GGA-PBEsol predicts that Si (Ia-3) (remark: doubtful: two programs disagree under PBEsol) has a mean linear thermal expansivity at 300 K of 0.056 10⁻⁶/K. Experiment gives Si (Fd-3m) a linear thermal expansion coefficient of 2.6 10⁻⁶/K (300 K). LDA gives AlB₂N₂P (No. 119) an E_f of -0.82 eV atom⁻¹. r²SCAN predicts that HfTiMnNi (P4mm) has a calculated band gap Eg of 0.00 eV. PET-MAD-S 1.6 (machine-learned potential) predicts that AlAs₂In₅P₄ (No. 156) (+0.8% (0001) biaxial strain) has a lowest zone-centre optic mode frequency (negative when imaginary) of 32.52 cm^-1. rVV10 predicts that ordered CuBr₁.₅Cl₀.₅ (No. 6) has a bulk modulus K of 21 GPa. HSE predicts that TaNbCu3Al3 (P4mm) (-3% biaxial strain in the (001) plane) has a calculated band gap Eg of 0.00 eV. LDA+U gives Ba2SrTiSn2O9 (P-3m1) (remark: doubtful: the cell and its end members may not have kept one structure) an energy of mixing ΔE_mix (reference states: Ba₃TiSn₂O₉ and Sr₃TiSn₂O₉, both in space group P-3m1) of 3.073 meV per atom. WC gives barium aluminum tantalate (No. 225) (at p = 8 GPa) a calculated Eg^dir of 3.695 eV. GGA-PBEsol gives CaYC₄ (calcium yttrium carbide) (No. 65) ([001] axis strained uniaxially by +2%) a lowest zone-centre optic mode frequency (negative when imaginary) of 92.88 cm^-1. MACE-MPA-0 (machine-learned potential) gives CMoN₂Nb₂ (No. 139) a bulk modulus K of 271 GPa. GGA-PBEsol predicts that Ba₂CrO₆Sb (No. 225) (+1.5% (111) biaxial strain) (remark: doubtful: two programs disagree under PBEsol) has a lowest zone-centre optic mode frequency (negative when imaginary) of -70.85 cm^-1. SevenNet-0 (machine-learned potential) gives Ir₂ZnSi (iridium zinc silicide) (No. 123) an E_f of -0.51 eV atom⁻¹. GGA-PBEsol gives intermetallic TaNbV₃ (No. 8) a V/N of 14.9 A^3/atom. r²SCAN predicts that LaCaSi₄ (lanthanum calcium silicide) (No. 119) has a V/N of 21.4 A^3/atom. r2SCAN+D3(BJ)-ATM predicts that C₂FNO (No. 2) has a static εr of 2.7. r²SCAN predicts that ordered Ga₀.₅Al₀.₅As₀.₂₅Sb₀.₇₅ (No. 156) (+2% biaxial strain in (11-20), no Poisson relaxation) (remark: without LO-TO splitting) has a highest Γ-point phonon frequency of 316 cm^-1. SOGGA11 gives intermetallic La₂NiSn (No. 160) (remark: doubtful: the cell isn't fully relaxed) an E_f of -0.55 eV atom⁻¹. r²SCAN gives ordered In₀.₄Ga₀.₆P₀.₄As₀.₆ (No. 160) a V/N of 24.0 A^3/atom. rSCAN predicts that HfSnS₄ (hafnium tin sulfide) (No. 30) has a mh* (harmonic average over directions) of 0.374 mₑ and an energy of mixing ΔE_mix (reference states: SnS₂ and HfS₂, both in space group Pbcn) of 10.51 meV per atom. GGA-PBEsol predicts that ordered WSi₀.₅Ge₁.₅ (No. 5) has an E_f of 0.02 eV atom⁻¹. PET-OMat-S (machine-learned potential) predicts that ordered TiPdNiIn₀.₅Al₀.₅ (No. 115) has a V/N of 14.9 A^3/atom. PBEsol+D3(BJ) gives orthorhombic silicon disulfide a calculated Eg^dir of 3.025 eV. HSE gives ordered CdSe₀.₂Te₀.₈ (No. 119) a calculated band gap Eg of 1.43 eV. When CdSe0.2Te0.8 (alloy, F-43m) is measured, the band gap is 1.43 eV (photoluminescence). optB88-vdW gives Bi₂PS (No. 166) (in the Bi₂AsS lattice) a N(E) within ~0.2 eV of EF of 0.582 states/eV per atom and an average Fermi velocity of 7.644 10⁵ m/s.